DFT results

## A15 Ti3Hg (Pm-3n)
DFT-PBEsol results
volume: 16.8 Å³/atom
observed: volume 17.44 Å³/atom (diffraction)

## Li₈HfO₆ (R3̄)
DFT-PBEsol results
remark: without LO-TO splitting
highest zone-center phonon frequency: 679 cm-1

## GaAl (R-3m)
PBE+D4 results
density of states within about 0.2 eV of the Fermi level: 0.398 states/eV per atom
mean Fermi velocity: 14.27 10⁵ m/s

## TiSi₃C₄ (P3m1), external pressure of 1.5 GPa
DFT-PBEsol results
volume: 10.8 Å³/atom

## ReB₂ (Pmmn)
rSCAN results
density of states within about 0.2 eV of the Fermi level: 0.274 states/eV per atom

## high quartz (SiO₂), -3.6% strain along [11̄00], no Poisson relaxation
non-SCC DFTB (tight binding) results
energy relative to the unstrained cell: 10.79 meV/atom
uniaxial stress, positive in tension: -7.347 GPa

## SnGe₂Te₃ (P4/mmm), external pressure of 8 GPa
PET-OMat-S (machine-learned potential) results
volume: 25.4 Å³/atom

## GeSb₂Se₂Te₂, nanosheet
DFT-PBE results
remark: doubtful
ionization energy: 5.17 eV

## Ba₃LaTaAl₃O₁₂ (Amm2)
DFT-r2SCAN results
density of states within about 0.4 eV of the Fermi level: 0.272 states/eV per atom

## RuV3O8 (Cmmm)
DFT-PBE results
remark: doubtful
density: 5.237 g/cm³
mean distance to the nearest neighbour: 1.923 Å
lattice constant a: 6.527 Å
lattice constant b: 6.575 Å
lattice constant c: 5.644 Å
mean distance from the V site to its 6 nearest neighbours: 1.922 Å

## ordered WS₁.₂₅Se₀.₇₅ (Cm)
DFT (LDA) results
calculated band gap: 0.79 eV

## InAlAsP (R3m)
DFT-PBEsol results
remark: without LO-TO splitting
highest zone-center phonon frequency: 379 cm-1

## TiNbAlC (P3̄m1)
DFT (LDA) results
volume: 13.8 Å³/atom

## ordered KCl₀.₅Br₀.₅ (R3̄m), fixed Tl₂ClBr cell
HSE06@PBE results
calculated smallest direct gap: 5.727 eV

## LaBiFe₂O₆ (P4/mmm)
DFT-PBEsol results
density of states within about 0.2 eV of the Fermi level: 0.502 states/eV per atom
spin polarisation near the Fermi level: -66.22 %
largest spin moment on one atom: 2.505 μB

## AgCu₂Al (Imm2)
PET-MAD-S 1.6 (machine-learned potential) results
bulk modulus: 120 GPa

## Mn₃Co₃Ga₂ (P4̄m2)
PET-OMat-S (machine-learned potential) results
elastic constant C44: 93.83 GPa

## rhombohedral AgBiSe₂ (R3̄m)
MACE-MPA-0 (machine-learned potential) results
remark: without LO-TO splitting
highest zone-center phonon frequency: 149 cm-1

## hcp Al, initial structure: hcp
DFT-r2SCAN results
density of states within about 0.2 eV of the Fermi level: 0.390 states/eV per atom
energy relative to the fcc structure: 38.64 meV/atom

## ZrTa₂Nb₃N₆ (C2/m)
DFT-PBE results
remark: doubtful: the cell's symmetry or starting geometry may have kept it from a lower structure
density of states within about 0.4 eV of the Fermi level: 0.427 states/eV per atom

## infinite-layer SrCuO₂
DFT (LDA) results
density of states within about 0.2 eV of the Fermi level: 0.171 states/eV per atom
mean Fermi velocity: 6.935 10⁵ m/s

## HfTi₅N₆ (P6̄m2)
DFT-PBEsol results
density of states within about 0.4 eV of the Fermi level: 0.352 states/eV per atom

## LiZrNbAg (Pmm2), ε_biax = +2% in the (100) plane, all other strains zero
DFT-PBE results
remark: doubtful
energy relative to the unstrained cell: 7.592 meV/atom

## ScBCO, nanosheet
DFT-r2SCAN results
remark: doubtful
ionization energy: 4.60 eV